Volume, by material and method

YCo2B2 (I4/mmm). Calculations give 11.75 Å³/atom with DFT (r2SCAN), 11.42 Å³/atom with DFT-PBEsol and 11.86 Å³/atom with PET-OMat-S (machine-learned potential). Measurements give 11.84 Å³/atom (diffraction).

CsAu (Pm-3m). Calculations give 41.83 Å³/atom with DFT-PBE, 36.22 Å³/atom with DFT-PBEsol and 38.95 Å³/atom with PBE+D3. In the lab it is 38.71 Å³/atom (diffraction).

Co3TeO6 (C2/c). Calculations give 11.31 Å³/atom with r²SCAN+U. In the lab it is 11.28 Å³/atom (292 K, diffraction).

antiperovskite Mn3PdN. Calculations give 12.6 Å³/atom with DFT (r2SCAN) and 12.04 Å³/atom with DFT-PBE. In the lab it is 12.60 Å³/atom (diffraction).

NaTiSe4 (P21/c). Calculations give 22.77 Å³/atom with DFT (LDA), 24.86 Å³/atom with DFT (r2SCAN) and 23.6 Å³/atom with DFT-PBEsol. In the lab it is 23.86 Å³/atom (diffraction).

thortveitite-type In2Ge2O7 (C2/m). Calculations give 12.95 Å³/atom with PBE0, 12.98 Å³/atom with DFT (r2SCAN) and 12.68 Å³/atom with DFT (LDA). Experiment gives 12.54 Å³/atom (diffraction) and 12.73 Å³/atom (300 K, diffraction).

C12H16F4O4 (P-1). Calculations give 8.26 Å³/atom with r²SCAN+rVV10. Measurements give 9.14 Å³/atom (291 K, diffraction).

HgC4N2H4Br2 (C2/m). Calculations give 14.34 Å³/atom with r²SCAN+D4, 14.54 Å³/atom with DFT-PBEsol and 14.08 Å³/atom with r²SCAN+rVV10. Measurements give 14.24 Å³/atom (100 K, diffraction).

Re2O5(SO4)2 (Pba2). Calculations give 13.86 Å³/atom with r²SCAN+rVV10. In the lab it is 14.13 Å³/atom (153 K, diffraction).

hexagonal K2SiF6 (P63mc). Calculations give 13.77 Å³/atom with DFT (r2SCAN). In the lab it is 14.16 Å³/atom (diffraction).

Na3AgS2 (Ibam). Calculations give 23.34 Å³/atom with hybrid DFT (HSE06), 23.04 Å³/atom with DFT (r2SCAN) and 22.75 Å³/atom with DFT-PBEsol. Measurements give 23.06 Å³/atom (diffraction).

KAlH4 (I41/a). Calculations give 15.35 Å³/atom with hybrid DFT (HSE06), 15 Å³/atom with DFT (r2SCAN) and 15.61 Å³/atom with DFT-PBE. Measurements give 15.62 Å³/atom (diffraction).

K3O(NO2) (I4cm). Calculations give 18.97 Å³/atom with DFT (r2SCAN) and 20.16 Å³/atom with DFT-PBE. Experiment gives 19.74 Å³/atom (diffraction).

Mn3Al2Si3O12 (Ia-3d). Calculations give 9.78 Å³/atom with DFT (r2SCAN), 9.76 Å³/atom with DFT-PBEsol and 10.08 Å³/atom with DFT-PBE. Experiment gives 9.83 Å³/atom (293 K, diffraction), 9.81 Å³/atom (348 K, diffraction) and 9.77 Å³/atom (103 K, diffraction).

LiMnVF6 (P321). Calculations give 11.91 Å³/atom with PBE+U and 11.3 Å³/atom with r²SCAN+U. In the lab it is 11.32 Å³/atom (293 K, diffraction).

C2H8Cl2N4NiS2 (Cc). Calculations give 12.32 Å³/atom with r²SCAN+rVV10. In the lab it is 13.37 Å³/atom (100 K, diffraction).